Simulation summary

Within r2SCAN+rVV10, potassium graphite (C₈K) is found to have a calculated band gap Eg of 0.0 eV. Measurements on C8K (Fddd) find a band gap of 0 eV (a metal, no gap).
Ca₂Li₂SiTe (Pmc2₁) was studied in HSE, where its calculated band gap Eg equals 0.6 eV.
CuLa₁₂Mg₅O₃₆Pt₅Ta (P1̄) was studied in an optimally tuned hybrid with spin-orbit coupling, where its calculated band gap Eg equals 2.5 eV.
Within GW (G0W0 from r2SCAN), AlPSeZn (R3m) (start: r²SCAN) is found to have a calculated band gap Eg of 3.1 eV.
I₂Mg₃Se₂ (R3̄m) was studied in HSE, where its calculated band gap Eg equals 3.1 eV.
Within r2SCAN+rVV10, Cs₂GeSb₂ (Ibam) is found to have a calculated band gap Eg of 0.7 eV.
Ti7O11N2 (C2/m) was studied in HSE, where its calculated band gap Eg equals 2.4 eV.
Ag₈F₄₈Mn₇Po (P1) was studied in r²SCAN, where its calculated band gap Eg equals 0.7 eV.
Within HSE, F₃MgTl (Fd3̄m) is found to have a calculated band gap Eg of 1.6 eV.
LiO₃Sb (R3̄) was studied in DD-r2SCANH with spin-orbit coupling, where its calculated band gap Eg equals 6.5 eV.
Si₈TcW₃ (Cmcm) was studied in r²SCAN, where its calculated band gap Eg equals 0.0 eV.
Within r²SCAN, Al₃₉AsP₄₀ (Cm) is found to have a calculated band gap Eg of 1.5 eV.
K2SnO2 (P212121) was studied in HSE, where its calculated band gap Eg equals 3.2 eV.
Within HSE, As₂Ge₃Te₆ (R3̄m) is found to have a calculated band gap Eg of 0.4 eV.
Within r2SCAN+rVV10, AlF₄Rb (P4/mbm) is found to have a calculated band gap Eg of 8.2 eV.
As₃GaSnZn (Imm2) was studied in HSE, where its calculated band gap Eg equals 0.6 eV.
Within HSE, AgAuGaInO₄ (P2/m) is found to have a calculated band gap Eg of 1.4 eV.
Within HSEsol, In₂S₂Se (I4₁md) is found to have a calculated band gap Eg of 2.7 eV.
Within HSE, Ca4TiN4 (Cmcm) is found to have a calculated band gap Eg of 2.8 eV.
Within HSE, CaO₄Rb₂Sn (Pnnm) is found to have a calculated band gap Eg of 4.0 eV.
CuP₁₅ (P2₁/c) was studied in HSEsol, where its calculated band gap Eg equals 1.9 eV.
LuO₁₄Ti₄Y₃ (C2/c) was studied in r²SCAN, where its calculated band gap Eg equals 3.2 eV.
Ba₂Ge₃Si (Imm2) was studied in r2SCAN+rVV10, where its calculated band gap Eg equals 0.0 eV.
Within HSE, AgFeO₂ (Pna2₁) is found to have a calculated band gap Eg of 2.1 eV. In the lab, AgFeO2 (3-layer polytype, R-3m) shows an optical gap of 1.82 eV (powder, diffuse reflectance).